DFT results

| Crystal | Space group | System | Theory | Ionisation energy [eV] | experiment |
|---|---|---|---|---|---|
| LaAlO3(100) surface | I4/mcm | 8.1 Å thick layer | PW91 | 6.09 | - |
| zinc-blende Sn0.5Ge0.5(110) surface | - | 6.5-Å-thick slab passivated with hydrogen | PBE+SOC | 4.59 | - |
| BiSeI | Pnma | (010) surface, 4.2 Å film | PBE+D3(BJ) | 6.00 | BiSeI (Pnma): ionisation energy 6.3 eV (approximate; BiOI contamination observed on sample surface) |
| α-GeSe | Pnma | sheet, 4 layers | LDA | 4.76 | GeSe (orthorhombic (GeS-type, Pnma)): ionisation energy 5.47 eV (photoemission) |